DFT results

When SnNi3S4 [P-43m] is calculated with DFT (r2SCAN), the Hill-averaged Poisson ratio is 0.302, the polycrystalline longitudinal sound velocity is 4.145 km s⁻¹, the speed of sound (shear waves, polycrystal) is 2.208 km s⁻¹ and the θ_D^el is 283.8 K.
When LuCo2As2 [I4/mmm] is calculated with DFT-PBEsol, the Hill-averaged Poisson ratio is 0.301, the polycrystalline longitudinal sound velocity is 4.824 km s⁻¹, the speed of sound (shear waves, polycrystal) is 2.572 km s⁻¹ and the θ_D^el is 348.0 K.
When Mo3Mg [Pm-3n] is calculated with hybrid DFT (HSE06), the Hill-averaged Poisson ratio is 0.354, the polycrystalline longitudinal sound velocity is 6.006 km s⁻¹, the speed of sound (shear waves, polycrystal) is 2.856 km s⁻¹ and the θ_D^el is 383.2 K.
When Zr4C [Pm-3m] is calculated with DFT-PBEsol, the Hill-averaged Poisson ratio is 0.305, the polycrystalline longitudinal sound velocity is 5.742 km s⁻¹, the speed of sound (shear waves, polycrystal) is 3.042 km s⁻¹ and the θ_D^el is 378.2 K.
When TlYbBr3 [Pm-3m] is calculated with DFT-PBEsol, the Hill-averaged Poisson ratio is 0.310.
We ran DFT (r2SCAN) on antifluorite Mg2Sn [Fm-3m] and found that its Hill-averaged Poisson ratio is 0.191, its polycrystalline longitudinal sound velocity is 5.131 km s⁻¹, its speed of sound (shear waves, polycrystal) is 3.172 km s⁻¹ and its θ_D^el is 353.3 K. Experiment gives it a Debye temperature of 340 K (from elastic constants, from measured elastic constants).
When MnFeRhGe [F-43m] is calculated with DFT-PBEsol, the Hill-averaged Poisson ratio is 0.324, the polycrystalline longitudinal sound velocity is 6.042 km s⁻¹, the speed of sound (shear waves, polycrystal) is 3.084 km s⁻¹ and the θ_D^el is 445.5 K.
When W3Sn [Pm-3n] is calculated with DFT-PBEsol, the Hill-averaged Poisson ratio is 0.304, the polycrystalline longitudinal sound velocity is 4.982 km s⁻¹, the speed of sound (shear waves, polycrystal) is 2.644 km s⁻¹ and the θ_D^el is 345.7 K.
When Sc3Ni2Cd [P4/mmm] is calculated with DFT-PBEsol, the Hill-averaged Poisson ratio is 0.335, the polycrystalline longitudinal sound velocity is 4.969 km s⁻¹, the speed of sound (shear waves, polycrystal) is 2.473 km s⁻¹ and the θ_D^el is 320.2 K.
When TiZnCd2 [P4/mmm] (on the lattice of TiZnIn2) is calculated with DFT (r2SCAN) (remark: doubtful), the Hill-averaged Poisson ratio is 0.300, the polycrystalline longitudinal sound velocity is 3.955 km s⁻¹, the speed of sound (shear waves, polycrystal) is 2.112 km s⁻¹ and the θ_D^el is 265.4 K.
We ran DFT (r2SCAN) on ordered Sc0.25In0.75N [P-43m] and found that its Hill-averaged Poisson ratio is 0.339, its polycrystalline longitudinal sound velocity is 5.899 km s⁻¹, its speed of sound (shear waves, polycrystal) is 2.909 km s⁻¹ and its θ_D^el is 391.1 K.
We ran MACE-MPA-0 (machine-learned potential) on VGa4 [Im-3m] and found that its Hill-averaged Poisson ratio is 0.250, its polycrystalline longitudinal sound velocity is 4.751 km s⁻¹, its speed of sound (shear waves, polycrystal) is 2.743 km s⁻¹ and its θ_D^el is 339.3 K.
When HfCu4Zn [F-43m] is calculated with DFT (r2SCAN), the Hill-averaged Poisson ratio is 0.301, the polycrystalline longitudinal sound velocity is 4.930 km s⁻¹, the speed of sound (shear waves, polycrystal) is 2.631 km s⁻¹ and the θ_D^el is 367.6 K.
When C15 ZrCo2 [Fd-3m] is calculated with DFT-PBEsol, the Hill-averaged Poisson ratio is 0.297, the polycrystalline longitudinal sound velocity is 6.165 km s⁻¹, the speed of sound (shear waves, polycrystal) is 3.312 km s⁻¹ and the θ_D^el is 467.2 K. When it is measured, the Debye temperature is 420 K (from elastic constants).
When periclase (MgO) is calculated with DFT (r2SCAN), the Hill-averaged Poisson ratio is 0.184, the polycrystalline longitudinal sound velocity is 9.943 km s⁻¹, the speed of sound (shear waves, polycrystal) is 6.185 km s⁻¹ and the θ_D^el is 967.6 K. Experiment gives it a Poisson's ratio of 0.18 (298 K), a longitudinal speed of sound of 9.709 km/s (rock salt, 293 K, Hill average of single-crystal constants, resonance), a transverse speed of sound of 6.049 km/s (rock salt, 300 K, Hill average from single-crystal constants, ultrasonic pulse) and a Debye temperature of 950 K (cubic, single crystal).
We ran DFT (r2SCAN) on CoPt3 [I4/mmm] and found that its Hill-averaged Poisson ratio is 0.330, its polycrystalline longitudinal sound velocity is 4.458 km s⁻¹, its speed of sound (shear waves, polycrystal) is 2.245 km s⁻¹ and its θ_D^el is 307.6 K.
When zinc-blende Si0.5Ge0.5 is calculated with DFT-PBEsol, the Hill-averaged Poisson ratio is 0.220, the empirical Vickers hardness estimate is 8.497 GPa, the polycrystalline longitudinal sound velocity is 6.339 km s⁻¹, the speed of sound (shear waves, polycrystal) is 3.799 km s⁻¹ and the θ_D^el is 450.4 K.
We ran DFT (r2SCAN) on Ta7Ge [Pm-3] and found that its Hill-averaged Poisson ratio is 0.294, its polycrystalline longitudinal sound velocity is 4.558 km s⁻¹, its speed of sound (shear waves, polycrystal) is 2.463 km s⁻¹ and its θ_D^el is 313.6 K.
When LaCu3O4 [Pm-3n] is calculated with DFT-PBEsol, the Hill-averaged Poisson ratio is 0.353, the polycrystalline longitudinal sound velocity is 5.842 km s⁻¹, the speed of sound (shear waves, polycrystal) is 2.781 km s⁻¹ and the θ_D^el is 411.4 K.
When Nb3Ag [Pm-3n] is calculated with DFT (r2SCAN), the Hill-averaged Poisson ratio is 0.360, the polycrystalline longitudinal sound velocity is 5.217 km s⁻¹, the speed of sound (shear waves, polycrystal) is 2.440 km s⁻¹ and the θ_D^el is 313.1 K.
We ran DFT (LDA) on NbIrCu4 [F-43m] and found that its Hill-averaged Poisson ratio is 0.311, its polycrystalline longitudinal sound velocity is 5.758 km s⁻¹, its speed of sound (shear waves, polycrystal) is 3.015 km s⁻¹ and its θ_D^el is 436.7 K.
When WCrPt2 [Cmmm] is calculated with DFT-PBEsol (remark: not the ground state), the Hill-averaged Poisson ratio is 0.263, the polycrystalline longitudinal sound velocity is 5.156 km s⁻¹, the speed of sound (shear waves, polycrystal) is 2.922 km s⁻¹ and the θ_D^el is 398.4 K.
When Hf4FeIr3 [I4/mmm] is calculated with DFT-PBEsol (remark: doubtful), the Hill-averaged Poisson ratio is 0.435, the polycrystalline longitudinal sound velocity is 3.620 km s⁻¹, the speed of sound (shear waves, polycrystal) is 1.225 km s⁻¹ and the θ_D^el is 162.2 K.
When Cu2Al [I4/mmm] (on the lattice of Ni2Al) is calculated with hybrid DFT (HSE06) (remark: doubtful), the Hill-averaged Poisson ratio is 0.357 and the polycrystalline longitudinal sound velocity is 6.228 km s⁻¹.